Simulation summary

When In$_4$Al$_3$Sb$_2$As$_5$ [R3m] (-2.4% biaxial strain in the (10-10) plane) is calculated with MS0, the calculated band gap is 0.00 eV.
We ran HSE06 on Pd$_5$NiGe$_4$ [Pm] and found that its calculated band gap is 0.00 eV.
We ran HSE06+D3 on IBr$_3$ [P-1] (at 1 GPa) and found that its calculated band gap is 2.02 eV.
When CdGaSbS [R3m] (+1.5% biaxial strain in the (11-20) plane) is calculated with HSE06, the calculated band gap is 0.66 eV.
When CaInAsS [R3m] is calculated with B1WC, the calculated band gap is 1.35 eV.
When BaPtSi$_3$ [I4mm] is calculated with rMS-RPBEl, the calculated band gap is 0.00 eV. As measured, it has a band gap of 0 eV (a metal, no gap).
When FrKNaBi [P-3m1] is calculated with PBEsol, the calculated band gap is 0.00 eV.
We ran HSE06 on MgGa$_2$SnN$_4$ [Pmm2] (-2.4% uniaxial strain along [010]) and found that its calculated band gap is 1.76 eV.